With r2SCAN+rVV10, we obtain for CoSbTe2 in Immm a heat of formation of 0.0 eV/atom.
Calculations on strontium dialuminate in P63/m with HSE06 yield an electron Fermi-surface complexity factor calculated with the HSE06 hybrid functional of 1, a HSE06 electron effective mass along the lightest direction of 0.45 m₀, a HSE06 electron effective mass along the heaviest direction of 0.51 m₀, a smallest HSE06-calculated vertical energy difference between the electron band and the next band near the CB edge of 0.58 eV, an assured Fermi surface complexity factor for electrons from HSE06 of 1 and an assured HSE06 electron DOS effective mass of 0.46 m₀.
Calculations on Cs3InTa2F14 in P21/m with r2SCAN yield a heat of formation of -3.3 eV/atom.
With optB86b-vdW, we obtain for RbK3Cu4Se4 in P-3m1 a mean atomic volume of 24 Å^3/atom.
Measurements on Co2TiSi (Fm-3m) find a formation enthalpy of -245.6 kJ/mol (powder, 298 K, high-temperature direct synthesis calorimetry). Calculations on full-Heusler Co2TiSi with r2SCAN yield a heat of formation of -0.7 eV/atom.
With the study of doping limits (r2SCAN+rVV10, against HSE06's band edges), we obtain for WTeSe in P-6m2 an n-type doping limit below the conduction band minimum of -1.31 eV.
With r2SCANh, we obtain for Li11CuZr4Nb4Te8O48 in P1 a heat of formation of -2.1 eV/atom.
Calculations on SrV6O15 in P1 with r2SCAN+U yield a largest atomic magnetic moment of 0.66 μ_B.
With r2SCAN+rVV10, we obtain for IrSbO3 in R-3 a mean atomic volume of 15 Å^3/atom.
Calculations on Ti3N2 in Fddd with r2SCAN yield a ρ_calc of 5.06 g cm⁻³, a signed distance to the hull of all other phases (positive above) of 3 meV per atom, a cohesive energy of 6.39 eV/atom and a Fermi-level density of states of 0.49 per eV per atom.
Calculations on CaPt8Zn23 in P4/mmm with PBEsol yield a heat of formation of -0.4 eV/atom.
With r2SCAN+rVV10, we obtain for LiGdGe30Te24Se8 in Cm a mean atomic volume of 26 Å^3/atom.